Crystal; Space group; System; Functional; Cell volume per atom [Å3/atom]; observed
Y2HfSiO7; Cm; -; r²SCAN; 14.5; -
2H-tungsten(IV) selenide; P63/mmc; (0001) biaxial strain, ε = -4.5%; GFN1-xTB (tight binding); 17.4; unstrained WSe2 (P63/mmc): volume = 20.26 Å³/atom (diffraction)
silicon(IV) sulfide; P42/nmc; -; LDA+SOC; 19.8; SiS2 (I-42d): volume = 21.34 Å³/atom (diffraction)
PbSiP2; R3m; at 2 GPa; rVV10; 25.3; -